Calculated properties

ZnCd5S5Te (space group Cm), In dopant on a Cd site (site 2 of 5), x_In = 10%
functional: r²SCAN
unit-cell edge length a: 15.49 Å
unit-cell edge length b: 4.199 Å
cell length c: 9.998 Å
volume change per atom: 1.442 %

V-Al-Fe compound VAl2Fe (space group Fmmm)
functional: GGA-PBEsol
remark: doubtful: the cell and its end members may not have kept one structure
VAl3–VFe3 mixing energy (I4/mmm endmembers as reference): 68.15 meV/atom

Cs2SnCl6 (cesium hexachlorostannate) (space group P-3m1), (10-10) surface plane, 18.7 Å thick film
functional: HSE
electron affinity (EA): 3.06 eV

kermesite (antimony oxysulfide), two-dimensional (2D) nanosheet, 2 layers thick
functional: r²SCAN+D3(BJ)
ionization potential (IP): 5.47 eV

ZrSe3 (space group P21/m), Ge substituting for Se (site 2 of 3), 1 in 24
functional: rVV10
DOS within ~0.4 eV of E_F: 0.137 states/eV per atom

Hf6ZrTiN2 (hafnium zirconium titanium nitride) (space group Fm-3m)
functional: HISS
S-wave velocity of the polycrystalline material: 2.885 km/s
Debye temperature (elastic): 363.5 K

V-Ru-Rh-Zn compound VRuRhZn (space group F-43m), Ti dopant on a vanadium site, 1 out of 8
functional: r²SCAN
substitution energy E_sub: -1.09 eV

Sr2Zn2As3 (strontium zinc arsenide) (space group C2/m), Ga dopant on a Zn site (site 1 of 2), 1 out of 12
functional: r²SCAN+D3(BJ)
substitution energy E_sub: 0.62 eV

ζ′-SnAu5, Rh dopant on a Sn site, x_Rh = 25%
functional: LDA (VWN)
DOS within ~0.4 eV of E_F: 0.391 states/eV per atom

TiHf2GeO8 (space group P2/m), La dopant on a Hf site, 1 out of 4
functional: r²SCAN
total magnetic moment per cell: 1 μB
maximum spin magnetic moment on a single atom: 0.844 μB

Ga5P2AsSb2 (space group Imm2)
functional: HSE
calculated minimum direct band gap: 0.921 eV

In2NAs (space group P1), neutral F in an interstitial position, pure-element reservoirs, 24-atom supercell
functional: PBEsol+D3
remark: doubtful: it includes the strain energy of another functional's geometry
defect formation energy: -2.65 eV

BaMgPdAl (space group R3m), Ge substituting for Al, 1 in 8
functional: GGA-PBEsol
substitution energy E_sub: -0.56 eV

Y-Pt-Au-Zn compound Y3Pt2AuZn3, (10-10)-oriented slab, ~13 Å thick, outermost Y replaced by La
functional: rVV10
calculated band gap: 0.00 eV

Ba2Au3Si (space group Pmm2), neutral O interstitial, 24-atom cell, from the pure elements
functional: LDA
remark: doubtful: it includes the strain energy of another functional's geometry
defect formation energy: -4.64 eV

La4PtSeS2 (space group P2/m), Br substituting for S (site 1 of 2), 1 in 8
functional: GGA-PBEsol
substitution energy E_sub: 1.28 eV

MgZn2O3 (magnesium zinc oxide) (space group I4/mmm)
functional: HSE
calculated width of the largest electronic gap close to E_F: 3.442 eV
calculated HOMO-LUMO gap: 3.442 eV
lab value: MgZn2O3 (alloy, P63mc): band gap 3.99 eV (film, optical transmission)

Sc2BiO2 (space group I4/mmm)
functional: HSE12
DOS within ~0.2 eV of E_F: 0.094 states/eV per atom

Zr2S3Se (space group C2/m), sheet, 2 layers
functional: HSE03
electron affinity (EA): 5.22 eV

InGa6As7 (indium gallium arsenide) (space group I-4m2), neutral As monovacancy (site 2 of 4), pure-element reservoirs, 28-atom supercell
functional: HSE
remark: doubtful: it includes the strain energy of another functional's geometry
defect formation energy: 3.51 eV

SbP5 (space group P2_1/m)
functional: SevenNet-l3i5 (machine-learned potential)
formation energy per atom: 0.03 eV per atom

Ti-Co-Al compound TiCo6Al5 (space group Cmmm), (010) surface plane, 12.0 Å thick film
functional: LDA
DOS within ~0.2 eV of E_F: 0.550 states/eV per atom

CsCl2 (space group I4/mmm), (100) surface, 9.4 Å film
functional: HSE12s
remark: doubtful: it includes the strain energy of another functional's geometry
specific surface energy: 0.20 J m⁻²

IrCuGeS4 (space group Imma), neutral S antisite on the Ir site, 28 atoms per supercell
functional: HSE
calculated width of the largest electronic gap close to E_F: 0.441 eV
calculated HOMO-LUMO gap: 0.000 eV